Formula & Space group & Case & Functional & Remark & Result & experimental value \\
\hline
rhombohedral Hf$_6$WO$_6$N$_6$ & R-3 & - & HSE & - & theoretical band gap 2.72 eV & - \\
trigonal vanadium dioxide & P-3m1 & - & r²SCAN & - & volume 11.3 Å³/atom & VO2 (P21/c): volume = 9.79 Å³/atom (diffraction) \\
monoclinic scandium(III) sulfide & C2/m & - & r²SCAN & - & formation energy -2.15 eV/atom & Sc2S3 (Fddd): formation enthalpy = -1171.5 kJ/mol (298 K) \\
hexagonal tungsten diselenide & P6$_3$/mmc & - & HSE06+D3 & without LO-TO splitting & highest zone-center phonon frequency 329 cm-1 & highest zone-centre phonon = 310 cm⁻¹ (resonant Raman scattering) \\
triclinic Nb$_6$V$_3$O$_{11}$ & P1 & - & r2SCAN+DMFT at 600 K with no U on the anions & - & photon energy at which an insulator's absorption reaches 5 per μm by DMFT 1.4 eV; solar absorptance of an insulator's 200 nm film by DMFT 70 %; absorption coefficient at 633 nm by DMFT 17.5 per μm; reflectance at 633 nm by DMFT 38 % & - \\
hexagonal lithium telluride (11-22) & P6$_3$/mmc & - & r2SCAN+D4 & - & ionization energy 5.10 eV & - \\
Li2BaW2O8 & C2/c & compare: mixture & GGA-PBEsol & - & volume in PBEsol 16.37 Å³ per atom; formation energy in PBEsol -2.443 eV per atom & - \\
orthorhombic Ac$_2$InN$_3$ & Pnma & - & r²SCAN & - & formation energy -0.94 eV/atom & - \\
rhombohedral ordered Mg$_{0.9375}$Cd$_{0.0625}$Te$_2$ & R-3 & - & HSEsol & - & formation energy -0.70 eV/atom & - \\
C14 Laves phase ScRe$_2$ & - & - & r²SCAN & - & net magnetic moment 0.00 μB/atom & - \\
orthorhombic titanium disulfide & Cmce & temperature: 600, bands: hse06, doping: 21 & Boltzmann transport at a constant relaxation time (r2SCAN's bands fitted to HSE06's, with spin-orbit coupling) & - & Seebeck coefficient with 10²¹ holes per cm³ at 600 K from the bands alone 52 μV/K; conductivity mass with 10²¹ holes per cm³ at 600 K 0.45 mₑ; complexity factor with 10²¹ holes per cm³ at 600 K 2.7; peak power factor with holes at 600 K for 10 fs 25.8 μW/(cm K²); peak power factor with holes at 600 K for 10 fs along the best axis 40.4 μW/(cm K²); ratio of the best axis's peak power factor with holes at 600 K to the worst axis's at that doping 13.5 & - \\
Ga2GeO5 & P-1 & - & HSE & - & theoretical least direct gap 4.70 eV & - \\
monoclinic Cs$_3$AsTe$_3$ (100) & P2$_1$/c & - & r2SCAN+rVV10 & - & surface energy 0.24 J/m2 & - \\
rhombohedral Li$_4$ZnP$_2$ & R3m & - & r2SCAN+rVV10, at 300 K with vibrations & - & volume at 300 K with vibrations by r2SCAN 14.42 Å³ per atom & - \\
tetragonal Ni$_5$Ag$_7$Zn$_2$Al$_2$Ge$_2$ & P4/mmm & spin-orbit: if heavy & r²SCAN & - & phonon-limited resistivity at 300 K along the best direction 10.67 μΩ cm; ratio of the highest to the lowest resistivity by direction 1.36; phonon-limited resistivity at 77 K by Ziman's formula in r2SCAN, with any correction for spin-orbit coupling 2.21 μΩ cm; rise of the phonon-limited resistivity with temperature at 300 K in r2SCAN, with any correction for spin-orbit coupling 0.352 % per K; Drude lifetime of the electrons at 300 K in r2SCAN, with any correction for spin-orbit coupling 12.5 fs; plasma energy in r2SCAN, with any correction for spin-orbit coupling 5.78 eV & - \\
monoclinic bismuth vanadate & P2$_1$/c & - & r2SCAN+U & - & shear modulus 30 GPa; Young's modulus 74 GPa & - \\
Be2TeSe & P-4m2 & temperature: 300 & r²SCAN & - & lattice thermal conductivity along c at 300 K by the Boltzmann equation in r2SCAN 37.66 W/(m K) & - \\
orthorhombic Y$_3$GeS$_2$ (103) & Immm & - & r²SCAN & - & work function 2.96 eV & - \\
monoclinic AgTe$_7$ & C2 & - & r2SCAN+rVV10 & - & formation energy 0.00 eV/atom & - \\
hexagonal LaCd$_2$ & P6/mmm & - & r²SCAN & - & theoretical band gap 0.00 eV & - \\
Rb2TaSbO6 & Fm-3m & temperature: 300 & Boltzmann equation in r2SCAN & - & mean lattice thermal conductivity at 300 K by the Boltzmann equation in r2SCAN 15.39 W/(m K); lattice thermal conductivity in r2SCAN at 300 K in the worst direction 15.4 W/(m K); ratio of the best direction's lattice thermal conductivity to the worst's at 300 K by the Boltzmann equation in r2SCAN 1.00; mean width of the phonons, as a share of their frequency, at 300 K by the Boltzmann equation in r2SCAN 1.13 %; share of the lattice thermal conductivity that is tunnelling between modes at 300 K by the Boltzmann equation in r2SCAN 2.33 % & - \\
trigonal LiBiSe$_2$ & P3m1 & - & HSE06 with spin-orbit coupling where it matters, over all directions & - & mean electron effective mass 0.41 m_e & - \\
orthorhombic Ni$_3$Ge$_2$ & Pmma & - & r²SCAN & - & formation energy -0.26 eV/atom & - \\
trigonal MgHf$_2$Co$_2$CuSb$_3$ & P3m1 & - & Meep, on r2SCAN with the gap of HSE06 & - & wire-grid extinction ratio at 365 nm 52.4 dB; wire-grid transmittance at 365 nm 59 % & - \\
Ca2Bi2Te2S3 & P-3m1 & - & r2SCAN+rVV10 & - & net magnetic moment 0.00 μB/atom & - \\
orthorhombic NbW$_3$ & Immm & - & G0W0 from r2SCAN & - & lifetime of electrons at 2 eV by G0W0 18.6 fs; inelastic mean free path of electrons at 2 eV by G0W0 13.4 nm; inelastic mean free path of electrons at 5 eV by G0W0 1.7 nm; lifetime of holes at 2 eV by G0W0 11.9 fs; inelastic mean free path of holes at 2 eV by G0W0 5.2 nm & - \\
monoclinic Cu$_3$Co$_2$RhO$_6$ & C2/m & - & r2SCAN+U & - & net magnetic moment 0.00 μB/atom & - \\
orthorhombic NdHf$_3$S$_6$ (001) & Cmcm & - & r2SCAN+rVV10 & - & surface energy 0.71 J/m2 & - \\
monoclinic Ni$_9$O$_{14}$ & C2/m & - & r2SCAN+U & - & volume 10.2 Å³/atom & - \\
BaAl4 & I4/mmm & - & r²SCAN & - & ratio of the second-greatest to the greatest of the three principal plasma energies 1; share of sunlight that a flat surface absorbs 40 %; transmittance of daylight through a film 10 nm thick 13 %; plasmonic quality −ε1/ε2 at 350 nm 0.82; reflectance at 350 nm 67 %; contrast of the reflectance between polarisations at 350 nm 8 points & - \\
hexagonal Hf$_3$Ti$_2$SnB$_8$ & P-6m2 & - & GGA-PBEsol & - & phonon-limited resistivity at 300 K 10.0 μΩ cm & - \\
orthorhombic lanthanum gallate & Pnma & wavelength: 193, thickness: 2000, diameter: 50, bias: 3, gap: HSE06, bands: hse06 & HSE06, with r2SCAN's spin-orbit correction & - & theoretical band gap in the photodiode 5.45 eV & - \\